Computed values

When the (110) surface of BeTe (F-43m) (9.9 Å film) is calculated with hybrid DFT (HSE06), the theoretical band gap is 2.24 eV. In experiments on bulk BeTe (zinc blende, F-43m), the band gap is 2.8 eV (300 K, indirect, optical reflection).
When the (010) facet of ordered Ga0.5Al0.5N (Pmc2_1, no. 26) (10.9-Å-thick slab) is calculated with DFT (PBEsol), the theoretical band gap is 2.28 eV.
When Ti3Ni3BSi2 (P-62m, no. 189) is calculated with DFT (PBEsol), the theoretical band gap is 0.00 eV.
We ran DFT (PBEsol) on ordered K1.5Na0.5Ag4S3 (Cm, no. 8) and found that its theoretical band gap is 0.00 eV.
When Cs4H4Se3SO16 (P1, no. 1) is calculated with DFT (PBE), the theoretical band gap is 3.29 eV.
When Ca6As3Br2Cl (P31m, no. 157) is calculated with HSE06@PBE, the theoretical band gap is 2.42 eV.
We ran HSE06@PBE on the (110) surface of zinc-blende InP (F-43m) (12.6 Å film) and found that its theoretical band gap is 1.59 eV. Experimentally, bulk InP (cubic (-43m), F-43m) has a band gap of 1.35 eV.
We ran DFT (r2SCAN) on ordered Cd0.5Zn0.5Se (R3m, no. 160) and found that its theoretical band gap is 1.19 eV. Experimentally, Cd0.5Zn0.5Se (alloy, F-43m) has a band gap of 2.1 eV (experimental value quoted from Adachi's 2009 compilation).
When the (110) surface of ZnTe (F-43m) (8.7 Å film) is calculated with DFT (PBE), the theoretical band gap is 1.75 eV. In experiments on bulk ZnTe (zincblende, F-43m), the band gap is 2.28 eV (300 K).
When the (110) facet of MgHfN2 (I-42d, no. 122) (8.6-Å-thick slab) is calculated with HSE06@PBE, the theoretical band gap is 2.37 eV.
When ordered Mg0.25Cd0.75Se0.5Te0.5 (Pm, no. 6) is calculated with LAK, the theoretical band gap is 1.29 eV.
We ran PBE+D3 on NaAgLi2S2 (P-4m2, no. 115) and found that its theoretical band gap is 1.66 eV.
We ran PBE+rVV10L on stephanite (Ag5SbS4) and found that its theoretical band gap is 0.62 eV. In experiments on it, the band gap is 1.62 eV (stephanite, powder, diffuse reflectance spectroscopy).
We ran RPBE on TiMoSi4 (F222, no. 22) and found that its theoretical band gap is 0.00 eV.
When the (010) facet of ZrO2 (zirconia) (Pnma, no. 62) (4.0-Å-thick slab) is calculated with hybrid DFT (HSE06), the theoretical band gap is 6.14 eV. When bulk ZrO2 (phase not stated) is measured, the band gap is 5.8 eV (indirect).
When the (11-20) surface of NaYS2 (R-3m) (9.8 Å film) is calculated with HSE06@PBE, the theoretical band gap is 3.04 eV. Experimentally, NaYS2 (R-3m) has a band gap of 4.01 eV (doped, band edge in photoluminescence excitation).